At the HSE06 level, CrB₃ (R-3m, No. 166) shows a cell volume per atom of 7.7 Å³ per atom.
According to PBEsol, Cd₄SO₃ (P6₃mc, No. 186) has a cell volume per atom of 18.1 Å³ per atom.
At the PET-OMat-S (machine-learned potential) level, TiW (Imma, No. 74) shows a cell volume per atom of 16.4 Å³ per atom.
At the vdW-DF2 level, KTaN₂ (I-42d, No. 122) shows a cell volume per atom of 19.4 Å³ per atom.
At the rVV10 level, InSiTe₂S (C2, No. 5) (under an applied pressure of 2 GPa) shows a cell volume per atom of 27.5 Å³ per atom.
According to r2SCAN, GaScIn₂N₄ (Cm, No. 8) (under biaxial strain of -2% in the (100) plane) has a cell volume per atom of 11.2 Å³ per atom.
At the r2SCAN+rVV10 level, barium zinc oxide (Cmcm, No. 63) shows a cell volume per atom of 15.3 Å³ per atom. Experimentally, BaZnO2 (P3121) has a volume of 17.00 Å³/atom (diffraction).
According to PET-OMat-S (machine-learned potential), CsAcSeS (P2/m, No. 10) has a cell volume per atom of 37.5 Å³ per atom.
At the vdW-DF3-opt1 level, Sc₃Ru₂Au (P4/mmm, No. 123) shows a cell volume per atom of 16.8 Å³ per atom.
At the r2SCAN level, WSe3 (Pm-3m) shows a cell volume per atom of 29.7 Å³ per atom.
According to SCAN+rVV10, silicon ditelluride (Ibam, No. 72) (under an applied pressure of 6 GPa) has a cell volume per atom of 26.4 Å³ per atom.
At the LDA level, Mo₂P₃ (P-6m2, No. 187) (under biaxial strain of +1.5% in the (0001) plane) shows a cell volume per atom of 15.3 Å³ per atom.
At the PBEsol level, AgRuAu₂ (I-4m2, No. 119) shows a cell volume per atom of 16.1 Å³ per atom.
At the r2SCAN level, Zr2NiSb (Amm2) shows a cell volume per atom of 19.8 Å³ per atom.
At the HSE06 level, Ag₃VTe₄ (P-43m, No. 215) (under biaxial strain of -1% in the (110) plane) shows a cell volume per atom of 33.9 Å³ per atom.
At the HSE06 level, CaPd₇ (Fm-3m, No. 225) shows a cell volume per atom of 15.9 Å³ per atom.
At the LDA level, Mg₂TaN₃ (C2/c, No. 15) shows a cell volume per atom of 12.0 Å³ per atom.
At the N12 level, ordered Mg₀.₇₅Zn₀.₂₅O (Pm-3m, No. 221) (under biaxial strain of +2% in the (001) plane) shows a cell volume per atom of 9.4 Å³ per atom.
At the r2SCAN level, Ni₅Al₃ (Cmmm, No. 65) shows a cell volume per atom of 11.3 Å³ per atom.
At the r2SCAN level, MoGeAs (P4/nmm, No. 129) shows a cell volume per atom of 16.2 Å³ per atom.
At the r2SCAN level, CsInBr₃ (Fm-3m, No. 225) shows a cell volume per atom of 38.2 Å³ per atom.
At the PET-MAD-S 1.6 (machine-learned potential) level, ZrTa2Ru3 (P4/mmm) shows a cell volume per atom of 16.5 Å³ per atom.
At the GFN1-xTB (tight binding) level, 3R-niobium(IV) sulfide (R3m, No. 160) (remark: doubtful: it relaxed to a cell whose proportions differ from the given one's by over 8%) shows a cell volume per atom of 15.9 Å³ per atom.
According to PBEsol, BaSrMg4Cu4 (Cmmm) has a cell volume per atom of 22.1 Å³ per atom.
At the mBEEF level, Cu₂InAuSn₂ (P-4m2, No. 115) shows a cell volume per atom of 19.7 Å³ per atom.
According to vdW-DF3-opt2, tellurium disulfide (R-3m, No. 166) (under biaxial strain of -3% in the (0001) plane) has a cell volume per atom of 23.9 Å³ per atom.
According to vdW-DF3-opt1, SrTiPt2Al (I-4m2) has a cell volume per atom of 20.0 Å³ per atom.
At the PBEsol level, AlBP₂ (P3m1, No. 156) ([11-20] axis strained uniaxially by +1%) shows a cell volume per atom of 15.9 Å³ per atom.
At the r2SCAN level, YZrF₆ (Fm-3m, No. 225) ([110] axis strained uniaxially by +0.5%) shows a cell volume per atom of 19.7 Å³ per atom.
According to PET-MAD-S 1.6 (machine-learned potential), BaCu₂Al (R-3m, No. 166) has a cell volume per atom of 23.1 Å³ per atom.
According to PBEsol, Fe₃Co₂Pd (P2/m, No. 10) has a cell volume per atom of 11.8 Å³ per atom.
According to r2SCAN+D3(BJ)-ATM, Hf₂NbSe₂Te₄ (P3m1, No. 156) has a cell volume per atom of 27.8 Å³ per atom.